Computed values

With r2SCAN+SOC, we obtain for the (110) surface plane of Sc₄Rh₃Cu [P4/mmm] (11.2 Å film) a theoretical band gap of 0.00 eV. With HSE06, we obtain for Ca₂Ag₂SeTeF₂ [P4mm] a theoretical band gap of 1.70 eV. Calculations on Y₄Ag₄SeS₃Te₄ [Cm] with HSE06 yield a theoretical band gap of 2.28 eV. Calculations on the (11-20) surface plane of ruthenium [R-3m] (4.0 Å film) with HSE06 yield a theoretical band gap of 0.00 eV. When bulk Ru (P63/mmc) is measured, the band gap is 0 eV (a metal, no gap). Calculations on Sr2RhH5 [I4mm] with AM05 yield a theoretical band gap of 0.61 eV. Calculations on the (010) surface plane of Ag₃GaAl₂ [Pmmn] (17.5 Å film) with PBEsol yield a theoretical band gap of 0.00 eV. Calculations on sodium diselenide [P6₃/mmc] with LDA yield a theoretical band gap of 0.37 eV. With HSE06, we obtain for the (100) surface plane of Cu₂In₂Sb [C2/m] (12.9 Å film) a theoretical band gap of 0.00 eV. With GW (G₀W₀@r2SCAN), we obtain for an ultrathin sheet of AgBSe₂ [P-1] (1 layer) a theoretical band gap of 3.45 eV. With r2SCAN, we obtain for Y2Sc3GaN6 [C2/m] a theoretical band gap of 0.75 eV. Calculations on Sr5Si4 [C2/m] with HISS yield a theoretical band gap of 0.00 eV. With PBEsol, we obtain for a (101) film of PtIn2 (about 11 Å thick, with Ga for the outermost In) a theoretical band gap of 0.00 eV. With PBEsol, we obtain for the (001) surface plane of Ni₆AuZn₅ [P2/m] (18.7 Å film) a theoretical band gap of 0.00 eV. With LDA, we obtain for Sc2Ti2Ge2N [I4/mmm] a theoretical band gap of 0.00 eV. Calculations on the (101) surface of Ta5VMo4 [P4/mmm] (9.4 Å film) with r2SCAN+SOC yield a theoretical band gap of 0.00 eV. With PBEsol, we obtain for the (010) surface plane of ZnInNO [Pmc2₁] (17.4 Å film) a theoretical band gap of 0.19 eV. Calculations on PbSiCSn [C2] with PBEsol (remark: doubtful: it relaxed to a cell whose proportions differ from the given one's by over 8%) yield a theoretical band gap of 0.00 eV. Calculations on SrSc₄Zn₅ [P4/mmm] with r2SCAN yield a theoretical band gap of 0.00 eV. Calculations on the (110) surface plane of NaCl-type tin arsenide (16.2 Å film) with r2SCAN+rVV10 yield a theoretical band gap of 0.00 eV. With PBEsol, we obtain for Zr₅Sc₃Fe₂Co₆ [C2] (remark: doubtful: it relaxed to a cell whose proportions differ from the given one's by over 8%) a theoretical band gap of 0.00 eV. Calculations on the (100) surface of WCoNi2 [I4/mmm] (5.2 Å film) with PBEsol yield a theoretical band gap of 0.00 eV. With HSE06, we obtain for the (100) surface of RuIr2Co [I4/mmm] (3.7 Å film) a theoretical band gap of 0.00 eV. With HSE06, we obtain for SrMg2As2 [P-3m1] a theoretical band gap of 1.96 eV. With r2SCAN, we obtain for ZrSeHI [R3m] a theoretical band gap of 1.83 eV. With DSH, we obtain for AgAlSeS [I212121] a theoretical band gap of 3.14 eV. With HSE06, we obtain for the (10-10) surface plane of TiNbMo₄Ru₂ [R-3m] (6.4 Å film) a theoretical band gap of 0.00 eV. Calculations on the (110) surface of V2MoPd [P4/mmm] (8.7 Å film) with HSE12s+SOC yield a theoretical band gap of 0.00 eV. Calculations on Mg4Ag3Ga [P4/mmm] with HSE06 yield a theoretical band gap of 0.00 eV. Calculations on BiIn3S6 [P21/m] with HSE06 yield a theoretical band gap of 2.42 eV. With LDA, we obtain for the (100) surface plane of Cs₂PbF₂Cl₂ [I4/mmm] (4.9 Å film) a theoretical band gap of 4.20 eV. Calculations on Ti3Sb [I4/mcm] with MS-PBEl yield a theoretical band gap of 0.00 eV. Experiment gives Ti3Sb (Pm-3n) a band gap of 0 eV (a metal, no gap). Calculations on Hf3AlN [Cmcm] with HISS yield a theoretical band gap of 0.00 eV.